ZnCdO2 in P-6m2
functional: PBEsol
theoretical band gap: 0.00 eV

Li<sub>2</sub>AgSn in Fm-3m
functional: WC
theoretical band gap: 0.00 eV

BaY2O2 in I4/mmm
functional: PBEsol
density of states within about 0.2 eV of the Fermi level: 0.658 states/eV per atom
shear modulus (Hill average): 18.32 GPa
Young's modulus (Hill average): 46.72 GPa
elastic constant C11: 84.77 GPa
elastic constant C12: 11.93 GPa
elastic constant C13: 17.87 GPa

zinc diphosphide in Pna2<sub>1</sub>
functional: MS-PBEl
theoretical band gap: 1.81 eV
lab value: ZnP2 (P41212): band gap = 2.18 eV (single crystal, 293 K)

Ag<sub>3</sub>BiSe<sub>4</sub> in I-42m
functional: TM
volume: 27.7 Å³ per atom

LaH<sub>2</sub>I in P-3m1, +3.6% shear strain between [11-20] and [0001]
functional: LDA
energy relative to the unstrained cell: 0.658 meV/atom
shear stress: 0.290 GPa

barium digermanate in C2/c
functional: SevenNet-0 (machine-learned potential)
volume: 13.5 Å³ per atom

WRu3AlGa in I4/mmm
functional: SCAN+rVV10
density of states within about 0.4 eV of the Fermi level: 0.505 states/eV per atom

GaPOS<sub>3</sub> in P1, -1.2% uniaxial strain along [001]
functional: r²SCAN+rVV10
volume: 20.2 Å³ per atom

AgMnInSe3 in #1
functional: HSE06
electron effective mass: 0.16 electron masses

KBeAs in P-6m2
functional: PBEsol
remark: doubtful
mean electronic relative permittivity: 6.943
long-wavelength refractive index (mean over directions): 2.635

RbB<sub>2</sub>NbO<sub>6</sub> in R-3
functional: r²SCAN+D3(BJ)-ATM
formation energy: -2.70 eV per atom

scandium aluminate in R-3
functional: r²SCAN
volume: 10.1 Å³ per atom
lab value: ScAlO3 (Pnma): volume = 9.30 Å³/atom (283 K, diffraction)

ScGa<sub>2</sub>Al<sub>2</sub>N<sub>5</sub> in R3m
functional: SCAN
theoretical band gap: 2.97 eV

LaCo5Al2 in I4/mmm
functional: PBEsol
formation energy: -0.07 eV per atom

MnNi3Ga2 in P-3m1, -1.5% biaxial strain in the (0001) plane
functional: r²SCAN+rVV10
magnetic moment: 0.75 μB per atom

AgCuAl<sub>2</sub>S<sub>2</sub>Te<sub>2</sub> in C2
functional: PBEsol
elastic Debye temperature: 250.8 K

Ti<sub>4</sub>NiAg in Cmmm
functional: r²SCAN
remark: without LO-TO splitting
highest zone-center phonon: 313 cm⁻¹

LaScSbTe in R3m, on the lattice of LaYSbTe
functional: PBEsol
resistivity times mean free path, ρλ (in the basal plane): 22.07 10⁻¹⁶ Ω m²
resistivity times mean free path, ρλ (along c): 18.74 10⁻¹⁶ Ω m²

magnesium acetylide in P4<sub>2</sub>/mnm
functional: optB88-vdW
lowest optical phonon at the zone centre (negative if imaginary): -111.5 cm⁻¹

Au2Ga2TeSe3 in C2
functional: r²SCAN
formation energy: -0.35 eV per atom

Sr<sub>2</sub>CdAs<sub>2</sub> in Cmc2<sub>1</sub>
functional: SG4
formation energy: -0.91 eV per atom

CuZn<sub>3</sub>Te<sub>4</sub> in P-43m, -1% biaxial strain in the (110) plane
functional: TM
density of states within about 0.2 eV of the Fermi level: 0.498 states/eV per atom

Ru2CuAl3 in Cmmm, at 7.5 GPa
functional: r²SCAN
theoretical band gap: 0.00 eV